[DFT (LDA)] In2AlSb3 (P3m1, no. 156): theoretical band gap = 0.18 eV
[PBE0@PBE] willemite-II silicon nitride (I-43d, no. 220), -1.2% biaxial strain in the (111) plane: theoretical band gap = 6.22 eV; vs measured: unstrained Si3N4 (amorphous): band gap = 5.0 eV (298 K)
[HSE06@PBE] NaLiB2F8 (Amm2, no. 38): theoretical band gap = 10.47 eV
[LDA+U] Ba2TiPbO6 (Amm2, no. 38), +3% biaxial strain in the (001) plane, other dimensions held: theoretical band gap = 0.38 eV
[DFT-PBEsol] Hf3ZrSi4S4 (I4mm, no. 107), +1.6% biaxial strain in the (100) plane: theoretical band gap = 0.00 eV
[HSE06@PBE] Lu2Ge2O5 (P-3m1, no. 164): theoretical band gap = 1.59 eV
[r2SCAN+rVV10] GaAlAsSb (R3m, no. 160): theoretical band gap = 0.00 eV
[PBE0] nevskite (bismuth monoselenide) (P-3m1, no. 164): theoretical band gap = 0.75 eV
[mBJ] KLiBi2O6 (R32, no. 155), at 12 GPa: theoretical band gap = 0.90 eV
[DFT-PBEsol] Ga5NSb4 (P4/mmm, no. 123): theoretical band gap = 0.00 eV
[PBE+rVV10L] Si2GeSn (P3m1, no. 156), +0.8% biaxial strain in the (11-20) plane: theoretical band gap = 0.00 eV
[DFT-r2SCAN] Ta6C2N (P312, no. 149), -0.75% biaxial strain in the (0001) plane: theoretical band gap = 0.00 eV
[HSE06@PBE] Ga3AlSb4 (Pmm2, no. 25), -0.75% uniaxial strain along [010]: theoretical band gap = 0.92 eV
[revPBE] MoFe2Al (Fm-3m, no. 225), on the lattice of CrFe2Al: theoretical band gap = 0.00 eV
[vdW-DF2] MgSnO2 (P3m1, no. 156): theoretical band gap = 0.25 eV
[r2SCAN+rVV10] TaPtGe (P4/nmm, no. 129): theoretical band gap = 0.00 eV
[HSE06@PBE] InGa2Al3N6 (Cm, no. 8), +1% uniaxial strain along [001], other dimensions held: theoretical band gap = 3.14 eV
[HSE06@PBE] beta-germanium tetrabromide, at 2 GPa: theoretical band gap = 4.04 eV
[HSEsol] Hf2SSe3 (P3m1): theoretical band gap = 0.89 eV; vs measured: Hf2SSe3 (alloy, P-3m1): band gap = 1.35 eV (300 K, optical absorption edge)
[DFT-PBE] Os4HgPb (P-6m2): theoretical band gap = 0.00 eV
[DFT-PBE] PtPdIn2 (C2/m, no. 12): theoretical band gap = 0.00 eV
[PBE+D3(BJ)] Sn2Ge2S7Se (P3m1, no. 156), at 2 GPa: theoretical band gap = 0.00 eV
[PBE0@PBE] BiSbSeTe2 (R3m, no. 160): theoretical band gap = 0.39 eV
[PBE+D3(BJ)] HfSnPtSe6 (P3m1, no. 156), +2% uniaxial strain along [1-100], other dimensions held: theoretical band gap = 0.00 eV
[vdW-DF-C09] BAl2NP2 (P3m1, no. 156): theoretical band gap = 0.00 eV
[WC] PtPdNi2 (I4/mmm, no. 139), on the lattice of CoPdNi2: theoretical band gap = 0.00 eV
[GW (G0W0 from LDA)] Zn2SSe (P-4m2), +1.5% biaxial strain in the (001) plane: theoretical band gap = 2.24 eV
[DFT-HSE06] Ba2TiSnO6 (P4/mmm, no. 123) (remark: doubtful: the step to a band edge, which was taken from another method's bands, may not hold here): theoretical band gap = 3.23 eV
[DFT (LDA)] Sr2SnNbO6 (P4/mmm, no. 123), at 9 GPa: theoretical band gap = 0.00 eV
[PBE0@PBE] NaMgAlSe3 (C2/c): theoretical band gap = 2.81 eV
[GW (G0W0 from PBE)] Ge2SSe (P21/m), -2.4% uniaxial strain along [100]: theoretical band gap = 1.05 eV; vs measured: unstrained Ge2SSe (alloy, Pnma): band gap = 1.38 eV (polarised absorption and photoreflectance)
[rev-vdW-DF2] Bi2CoAlO6 (Pmm2), -2.4% biaxial strain in the (001) plane, other dimensions held (remark: not the ground state): theoretical band gap = 0.00 eV